Simulation summary

The (001) surface of rutile MgF2 (P42/mnm) (7.5 Å film) was studied in HSE06@PBE, where its calculated Eg^dir equals 8.161 eV. As measured, bulk MgF2 (P42/mnm) has a band gap of 12.4 eV (reflectance). Within revPBE, B1 yttrium antimonide(001) surface (d_slab = 18.6 Å) is found to have an E_vac − EF of 4.03 eV. A neutral selenium monovacancy (site 1 of 3) in trigonal ordered WS₀.₅Se₁.₅ (#156) (24-atom supercell, referenced to the pure elements) was studied in rVV10, where its ΔEf equals 2.73 eV. tetragonal Ni₂BaP₂(100) surface (#139) (d_slab = 7.9 Å) was studied in DFT-LDA, where its E_vac − EF equals 4.03 eV.